DFT results

Formula	Symmetry	Case	Functional	Remark	Result	experiment
NiCuAl3 intermetallic	P3m1, no. 156	(11-20) facet, 8.1 Å slab	DFT-PBE	-	calculated band gap 0.00 eV	-
titanium tin telluride (TiSnTe4)	P3m1, no. 156	Nb substituting for Ti (Nb(Ti)), sublattice concentration 1/4	PBE+D3(BJ)	-	density of states within about 0.4 eV of the Fermi level 0.633 states/eV per atom	-
PdRuGeSi(100) slab	P2_1, no. 4	14.4 Å slab	DFT (LDA)	-	work function 4.64 eV	-
MoW2Te3SSe2	-	nanosheet	revTPSS	-	hole mass (harmonic mean over directions) 0.560 m_e; energy of mixing from W2MoS4Se2 and W2MoTe4Se2 as such sheets 17.04 meV/atom	-
ordered NbWS2Te1.5Se0.5	-	nanosheet	DFT-PBEsol	-	formation energy -0.64 eV/atom	-
indium iron oxide (InFeO3)	P6_3/mmc, no. 194	-	DFT-PBEsol	doubtful	density of states within about 0.4 eV of the Fermi level 0.592 states/eV per atom; spin polarisation near the Fermi level -65.34 %	-
iron indium sulfide (FeIn2S4)	Fd-3m, no. 227	-	DFT-PBEsol	-	net magnetic moment 0.57 μB/atom	-
HInO2(100) slab	Pmn2_1, no. 31	11.7 Å slab	DFT (r2SCAN)	-	surface energy 1.41 J/m2	-
magnesium zinc cadmium oxide (MgZnCdO3)	Cm, no. 8	-	DFT-PBEsol	-	transverse speed of sound in a polycrystal 2.419 km/s; elastic Debye temperature 344.7 K	-
CoAu intermetallic	P4/mmm, no. 123	-	DFT-PBEsol	-	net magnetic moment 0.86 μB/atom	-
NaLiNb2Br12	Pc	sheet, 1 layer	HSE06@PBE	-	ionization energy 7.45 eV	-
gold aluminum gallium telluride (Au3Al2GaTe6)	Cm, no. 8	-	DFT-PBE	-	volume 32.8 Å³/atom	-
CrB-type SrSi(100) slab	Cmcm, no. 63	9.6 Å slab	PBE+D3	-	density of states within about 0.2 eV of the Fermi level 0.626 states/eV per atom	-
SnGeSi10	Cm, no. 8	P substituting for Si (P(Si)) (site 1 of 10), sublattice concentration 1/30	WC	-	calculated gap between filled and empty levels 0.000 eV	-
palladium selenide (PdSe2)	Pa-3, no. 205	(001) facet, 15.8 Å slab	DFT-PBEsol	-	mean distance to the nearest neighbour 2.465 Å; distance between the film's outermost nuclei 13.91 Å; shortest distance between two atoms 2.405 Å	-
Sc2Al	P63/mmc	-	DFT-PBE	-	lattice constant a 4.894 Å; lattice constant c 6.155 Å; density 3.040 g/cm³; mean distance to the nearest neighbour 2.910 Å; shortest distance between two atoms 2.826 Å	a = 4.888, c = 6.166 Å (Ni2In type, powder, X-ray diffraction)
NiCu3 intermetallic	Pmmm, no. 47	(110) facet, 8.2 Å slab	PET-OMat-S (machine-learned potential)	-	surface energy 1.58 J/m2	-
1T-TiTe2	-	-	vdW-DF-C09	-	calculated band gap 0.00 eV	band gap 0 eV (metallic, no gap)
ordered InAl0.5Ga0.5O3	Cm, no. 8	-	DFT-PBE	-	energy of mixing from InGaO3 and InAlO3 in the Cm structure -4.739 meV/atom	-
ordered Mg0.25Cd0.25Zn0.5O	Amm2, no. 38	-	MACE-MPA-0 (machine-learned potential)	without LO-TO splitting	highest zone-center phonon frequency 549 cm-1	-
InGaN2	Cm	Ge substituting for Ga (site 2 of 3), 1 in 9	DFT (r2SCAN)	-	substitution energy 1.49 eV	-
TiNbCu4	Amm2	(110) surface, 5.7 Å film	PET-OMAD-S (machine-learned potential)	-	surface energy 2.09 J/m2	-
ordered CdS0.8Se0.2(11-20) slab	R3m, no. 160	6.2 Å slab	DFT (r2SCAN)	doubtful: it includes the strain energy of another functional's geometry	surface energy 0.46 J/m2	-
zincblende Si0.5Ge0.5	-	-	DFT-PBE	-	density 3.783 g/cm³; mean distance to the nearest neighbour 2.430 Å; mean distance from Si to its 4 nearest neighbours 2.430 Å; mean distance from Ge to its 4 nearest neighbours 2.430 Å	-
lithium iron iodide (LiFeI4)	C2/m, no. 12	nanosheet, 2L	rev-vdW-DF2	-	mean distance to the nearest neighbour 2.770 Å; height between the outermost atoms 9.916 Å; mean spacing of the layers 6.652 Å	-
GeCr2SiTe6	R3	-	vdW-DF	-	net magnetic moment 0.60 μB/atom	-
ThCr2Si2-type Rh2BaAs2	I4/mmm, no. 139	-	DFT (r2SCAN)	-	lattice constant a 4.053 Å; lattice constant c 13.04 Å; density 7.648 g/cm³; mean distance to the nearest neighbour 2.644 Å; shortest distance between two atoms 2.447 Å	a = 4.053, c = 12.77 Å (tetragonal ThCr2Si2 type, single crystal X-ray diffraction)
ordered GaAs0.75P0.25	P-43m, no. 215	-	DFT-PBE	-	volume 23.0 Å³/atom	-
platinum nickel silicide (PtNiSi2)	Pmn2_1, no. 31	(100) facet, 7.0 Å slab	PET-OMat-S (machine-learned potential)	-	surface energy 1.51 J/m2	-
anticotunnite Na2S	-	-	DFT (r2SCAN)	-	calculated band gap 2.82 eV	-
sodium indium telluride (NaInTe2)	I4/mcm, no. 140	(101) facet, 5.4 Å slab	DFT-PBEsol	-	electron affinity 3.08 eV	-
Ga3AlAs4	Pm	neutral As vacancy (site 2 of 4), 32-atom cell	DFT-PBE	doubtful	net spin moment of the cell 0.485 μB; largest spin moment on one atom 0.042 μB	-